VMo$_{3}$ (space group Cmmm, no. 65) by PET-OMAD-S (machine-learned potential) (remark: without LO-TO splitting) -> highest Γ-point phonon frequency 273 cm^-1
TiTaNbC$_{3}$(11$\bar{2}$0) surface (space group P3m1, no. 156), 7.7 Å thin film by DFT-PBE (remark: doubtful: it includes the strain energy of another functional's geometry) -> γ$_{surf}$ 3.44 J/m2
Mg$_{2}$Cd$_{3}$Te$_{5}$ (space group Cm, no. 8), neutral Mg self-interstitial (Mg$_{\mathrm{i}}$), cell size N$_{atoms}$ = 30 by PBE+D3(BJ) -> computed largest spacing between adjacent energy levels near the Fermi level 0.447 eV, computed electronic gap between occupied and empty levels 0.447 eV; vs expt.: Cd0.6Mg0.4Te (alloy, F-43m): band gap = 2.35 eV (film, 5 K)
InGaAlP$_{3}$ (space group Imm2, no. 44) by DFT-PBEsol -> computed band gap 1.26 eV
CoAl (space group R$\bar{3}$m, no. 166), neutral Co on the Al site (Co$_{\mathrm{Al}}$), cell size N$_{atoms}$ = 32 by DFT-PBEsol -> average outward displacement of the defect's nearest neighbors -0.049 Å, maximum host-atom displacement Δr$_{max}$ 0.079 Å
Mg$_{2}$ZnSi$_{3}$N$_{6}$ (space group Cm, no. 8) by PBE+D3(BJ) -> polycrystalline shear modulus in the Voigt-Reuss-Hill approximation 87.13 GPa, Young's modulus (Voigt–Reuss–Hill average) 222.2 GPa, maximum zone-centre vibrational frequency of the computational cell 1036 cm^-1, formation energy referenced to the R3m phases of ZnSiN$_{2}$ and MgSiN$_{2}$ -9.537 meV/atom
TiO$_{2}$(B) (space group C2/m, no. 12) by DFT-HSE06 -> computed band gap 4.22 eV; vs expt.: band gap = 3.0 eV (TiO2 (B), n-type)
rutile VO$_{2}$(100) surface, 9.2 Å thin film by SevenNet-0 (machine-learned potential) -> γ$_{surf}$ 0.64 J/m2
B2 PtAl (space group Pm-3m), (110) surface, 13.0 Å film by DFT-PBE (remark: doubtful: it includes the strain energy of another functional's geometry) -> γ$_{surf}$ 0.89 J/m2
4H-SiC(10$\bar{1}$0) surface, slab thickness 10.7 Å, H-passivated by DFT-r2SCAN -> valence band maximum below the vacuum level 5.20 eV
LuGaO3 (space group P63/mmc) by MACE-MPA-0 (machine-learned potential) -> formation energy -2.94 eV/atom
PdAu$_{2}$Cu$_{5}$ (space group P4/mmm, no. 123), substitutional Hg on the Au site (Hg$_{\mathrm{Au}}$) (next to 12 Cu), dopant: Hg, 12.5% by DFT-r2SCAN -> electronic density of states near the Fermi level (within about 0.4 eV) 0.264 states/eV per atom
cubic CeO$_{2}$ by SevenNet-0 (machine-learned potential) -> formation energy -3.50 eV/atom; vs expt.: formation enthalpy = -260.2 kcal/mol (fluorite, 298 K)
AuGa (space group Pnma), Pt substituting for Au, 25% Pt by rSCAN -> electronic density of states near the Fermi level (within about 0.4 eV) 0.225 states/eV per atom
TaNb$_{5}$As$_{6}$ (space group P$\bar{6}$m2, no. 187) by DFT-r2SCAN -> electronic density of states near the Fermi level (within about 0.4 eV) 0.242 states/eV per atom
MgZn3O4 (space group P-4m2), F substituting for O (next to 4 Zn), 1 in 16 by DFT-PBEsol -> unit-cell parameter a 3.252 Å, lattice parameter c 9.092 Å, avg. dopant–NN distance (4 neighbors) 2.158 Å, relative variation of the volume per atom 1.910 %